Calculated properties

compound	space group	case	measured	theory	cell volume per atom [Å³/atom]
rhombohedral Sn2Ag3Ni3	R3m	under 20 GPa pressure	-	DFT (PBEsol)	13.7
MnO2	Pa-3	-	MnO2 (P42/mnm): volume 9.21 Å³/atom (diffraction)	DFT (PBEsol)	8.5